Calculations on Gd3YV4O16 in C222 with hybrid DFT (HSE06) yield a calculated band gap of 4.50 eV.
Calculations on InGa7N8 in Cm with DD-r²SCANH with spin-orbit coupling yield a calculated band gap of 3.15 eV.
Calculations on CsHoTe2 in P63/mmc with hybrid DFT (HSE06) (remark: 4f levels left out) yield a calculated band gap of 1.94 eV.
When Sr4Ti3O10 (I4/mmm) is measured, the band gap is 3.39 eV (film, 49.3 nm, in the basal plane, ellipsometry and reflectivity). Calculations on Ruddlesden–Popper Sr4Ti3O10 with hybrid DFT (HSE06) yield a calculated band gap of 3.39 eV.
Calculations on La2ZnTi3O10 in I-4m2 with hybrid DFT (HSE06) yield a calculated band gap of 3.70 eV.
With vdW-DF-cx, we obtain for Tl6TeS2 in P31m a calculated band gap of 0.75 eV.
Calculations on Ag2CdSiSe2S2 in C2 with G0W0 with spin-orbit coupling yield a calculated band gap of 1.83 eV.
With DFT (r2SCAN), we obtain for Li5MgIn2 in R-3m a calculated band gap of 0.00 eV.
With hybrid DFT (HSE06), we obtain for TlFe2Cl6 in C2/c a calculated band gap of 1.44 eV.
With rev-vdW-DF2, we obtain for Pr2Th3 in R-3m (remark: 4f levels left out) a calculated band gap of 0.00 eV.
In experiments on ZnCo2O4 (Fd-3m), the band gap is 1.3 eV (film, x-ray photoemission and absorption with optical spectroscopy). With hybrid DFT (HSE06), we obtain for spinel ZnCo2O4 a calculated band gap of 4.01 eV.
With r²SCAN+rVV10, we obtain for K4Na2TeO6 in P21/c a calculated band gap of 3.17 eV.
Calculations on Al3CrO6 in R3 with DFT (r2SCAN) yield a calculated band gap of 3.62 eV.
Calculations on CaAs2P in P-1 with hybrid DFT (HSE06) yield a calculated band gap of 0.00 eV.
As measured, LiGe2N3 (Cmc21) has a band gap of 4.16 eV. Calculations on LiGe2N3 in Cmc21 with hybrid DFT (HSE06) yield a calculated band gap of 4.38 eV.
Calculations on Ba3Mo2O7 in I4/mmm with hybrid DFT (HSE06) yield a calculated band gap of 1.38 eV.
Calculations on PbSiO3 in R-3 with HSE06+D3 yield a calculated band gap of 3.29 eV.
Calculations on La3NiSi3 in Imm2 with DFT (r2SCAN) yield a calculated band gap of 0.00 eV.
With DFT (r2SCAN), we obtain for ScMg2Zn in I4/mmm a calculated band gap of 0.00 eV.
With hybrid DFT (HSE06), we obtain for SrI4 in P-1 a calculated band gap of 2.45 eV.
With vdW-DF-cx, we obtain for SiSe in Cmc21 a calculated band gap of 0.86 eV.
Calculations on CdIn4I6 in P4/mnc with DFT (r2SCAN) yield a calculated band gap of 1.81 eV.
Calculations on BaInGeH in P3m1 with hybrid DFT (HSE06) yield a calculated band gap of 0.79 eV.
In the lab, Nb2O5 (amorphous) shows a band gap of 3.4 eV. Calculations on B-Nb2O5 with r²SCANh yield a calculated band gap of 3.92 eV.